Computed values

In the lab, ZnTe (P63mc) shows a band gap of 2.3 eV (nanostructure, micro-photoluminescence of single nanowires at room temperature). According to r2SCAN0, wurtzite ZnTe (space group P63mc) has a calculated smallest valence-to-conduction band gap at the same k-point of 3.262 eV.
At the LC-ωPBE level, In5P4Sb (space group I-4m2) shows a calculated smallest valence-to-conduction band gap at the same k-point of 5.470 eV.
According to PET-OMat-S (machine-learned potential), Lu2WMo (space group P4mm) (remark: without LO-TO splitting) has a highest optical phonon frequency at Γ of 224 cm-1.
In the lab, SnO2 (P42/mnm) shows a highest zone-centre phonon of 781 cm⁻¹ (Raman). At the GGA-PBEsol level, rutile stannic oxide (remark: without LO-TO splitting) shows a highest optical phonon frequency at Γ of 734 cm-1.
According to HSE, Sc4Zn3Al (space group R-3m) has a calculated band gap of 0.0 eV.
According to GGA-PBEsol, Ti6Rh2MnCo3 (space group I4mm) has a B0 of 191 GPa.
According to r²SCAN, SiGe9 (space group Cm) (remark: doubtful) has an effective mass of electrons of 0.12 mₑ.
According to rSCAN, K2CdSiSe4 (space group I-42m) (remark: doubtful: it includes the strain energy of another functional's geometry) has a formation energy of -0.9 eV atom⁻¹.
At the r²SCAN level, Na3Li3TePo2 (space group Imm2) (under uniaxial strain of +2.25% in the [001] direction) shows a longest center-to-vertex distance in the Na coordination polyhedron of 3.704 Å and an avg. transverse strain εT of -0.583 %.
According to r2SCAN+D3(BJ), Ti2S2SeTe (space group P3m1) has a mass density of 4.700 g/cm³, an avg. NN distance rNN of 2.515 Å, an a-axis length of 3.508 Å, a lattice constant c of 12.14 Å and a Ti-site bond length averaged over the 6 nearest neighbours of 2.538 Å.
According to r2SCAN+rVV10, NbMoSeTe3 (space group P3m1) (-3% biaxial strain in the (0001) plane) has a strain perpendicular to the (0001) plane of 1.262 %.
At the PBEsol+D3 level, Sr2AuP (space group R-3m) (remark: doubtful: it relaxed to a cell whose proportions differ from the given one's by over 8%) shows a volume per atom of 29 Å3/atom.